{"compound": "MgHfTiO₅ (magnesium hafnium titanium oxide)", "space_group": "Amm2, orthorhombic", "system": "-3% biaxial strain in the (100) plane, other dimensions held", "method": "DFT-PBEsol", "calculated minimum direct energy gap [eV]": 3.357}
{"compound": "As2Te2Se", "space_group": "R3m", "method": "PBE+D3(BJ)", "C33 [GPa]": 61.17, "C44 [GPa]": 47.21, "VRH Poisson's ratio": 0.249, "speed of sound (longitudinal, polycrystalline) [km s⁻¹]": 3.811, "polycrystalline transverse sound velocity [km s⁻¹]": 2.204, "Debye temperature derived from elastic moduli [K]": 248.5}
{"compound": "hafnium nitride (HfN)", "space_group": "Fm3̄m, cubic", "system": "on the lattice of TiN", "method": "DFT-PBEsol", "electronic density of states near the Fermi level (within about 0.2 eV) [states/eV per atom]": 0.242, "avg. Fermi velocity vF [10⁵ m/s]": 12.93, "GH [GPa]": 269.9, "E_Hill [GPa]": 709.5, "C11 [GPa]": 1466, "C12 [GPa]": 222.0, "experiment": "unstrained HfN (cubic, Fm-3m): shear modulus = 202 GPa; unstrained HfN (fcc, Fm-3m): Young's modulus = 530 GPa"}
{"compound": "molybdenum (Mo)", "space_group": "Im3̄m, cubic", "method": "optB86b-vdW", "K0 [GPa]": 272, "experiment": "bulk modulus = 272.5 GPa (bcc)"}
{"compound": "VBr3", "system": "sheet, +1.5% biaxial strain in its plane", "method": "DFT-HSE06", "ionization energy [eV]": 7.27}
{"compound": "Pb₄SnSe₅ (lead tin selenide)", "space_group": "I4/mmm, tetragonal", "system": "+0.8% biaxial strain in the (001) plane", "method": "DFT (LDA)", "calculated electronic band gap [eV]": 0.00}
{"compound": "SnCdS2", "space_group": "P4/mmm", "system": "+3% uniaxial strain along [100]", "method": "MS2", "electronic density of states near the Fermi level (within about 0.2 eV) [states/eV per atom]": 0.169, "avg. Fermi velocity vF [10⁵ m/s]": 6.563}
{"compound": "GeSi₂O₆", "space_group": "C222, orthorhombic", "system": "-1% uniaxial strain along [001]", "method": "DFT-r2SCAN", "mean atomic volume [Å^3/atom]": 14.5}
{"compound": "tungsten disulfide (WS₂)", "system": "2D sheet, +1% biaxial strain in its plane", "method": "GLLB-SC", "conduction-band effective mass [mₑ]": 0.29}
{"compound": "cupric oxide (CuO)", "space_group": "P4₂/mmc, tetragonal", "method": "DFT-PBEsol", "formation energy per atom [eV/atom]": -0.65, "experiment": "CuO (C2/c): formation enthalpy = -38.5 kcal/mol (291 K)"}
{"compound": "PbGeS₂", "space_group": "Pmc2₁, orthorhombic", "system": "-1.5% uniaxial strain along [100]", "method": "DFT (LDA)", "calculated electronic band gap [eV]": 0.85}
{"compound": "ScAlP₂ (scandium aluminum phosphide)", "space_group": "P3m1, trigonal", "system": "at 4 GPa", "method": "PET-OMat-S (machine-learned potential)", "mean atomic volume [Å^3/atom]": 22.3}
{"compound": "ordered GaP₀.₅Sb₀.₅", "space_group": "R3m, rhombohedral", "system": "on the lattice of Ga2PAs", "method": "DFT (LDA)", "remark": "doubtful", "electronic density of states near the Fermi level (within about 0.2 eV) [states/eV per atom]": 0.035}
{"compound": "rock-salt LiBr", "space_group": "Fm-3m", "system": "at 20 GPa", "method": "RPBE", "mean atomic volume [Å^3/atom]": 15.0, "experiment": "LiBr (Fm-3m) at ambient pressure: volume = 20.81 Å³/atom (diffraction)"}
{"compound": "ordered InSe₀.₅S₀.₅", "space_group": "P2₁/m, monoclinic", "method": "DFT (LDA)", "remark": "doubtful: the gap is so narrow that the bands may be inverted", "directionally averaged hole effective mass (harmonic mean) [mₑ]": 0.230}
{"compound": "Zr2CN", "space_group": "P4/mmm", "method": "DFT-PBE", "Debye temperature derived from elastic moduli [K]": 709.8}
{"compound": "stannite-type copper cadmium tin selenide", "method": "DFT-PBEsol", "mean atomic volume [Å^3/atom]": 24.1, "experiment": "volume = 24.26 Å³/atom (diffraction)"}
{"compound": "Zn₃As₂S₂Cl₈", "space_group": "C2/m, monoclinic", "system": "at 2 GPa", "method": "HSE06@PBE", "calculated electronic band gap [eV]": 3.51}
{"compound": "NaBiTe2", "space_group": "R-3m", "method": "MACE-MPA-0 (machine-learned potential)", "mean atomic volume [Å^3/atom]": 33.6}
{"compound": "berndtite (tin disulfide)", "space_group": "P3̄m1, trigonal", "method": "PBE+D3(BJ)", "mean atomic volume [Å^3/atom]": 22.5}
{"compound": "zinc silicon nitride (ZnSiN₂)", "space_group": "P6̄m2, hexagonal", "method": "DFT (LDA)", "remark": "without LO-TO splitting", "maximum zone-center phonon frequency (no LO-TO splitting) [cm^-1]": 723}
{"compound": "Li3Ag", "space_group": "Fm-3m", "system": "+2.4% biaxial strain in the (001) plane", "method": "DFT-r2SCAN", "mean atomic volume [Å^3/atom]": 17.0}
{"compound": "PbMg3Se2Te2", "space_group": "Pm", "system": "on the lattice of PbCd3Se2Te2", "method": "DFT-PBE", "remark": "doubtful", "directionally averaged hole effective mass (harmonic mean) [mₑ]": 1.750}
{"compound": "Mg3Zn5O8", "space_group": "Pm", "system": "-1% uniaxial strain along [001]", "method": "DFT-r2SCAN", "mean atomic volume [Å^3/atom]": 11.8}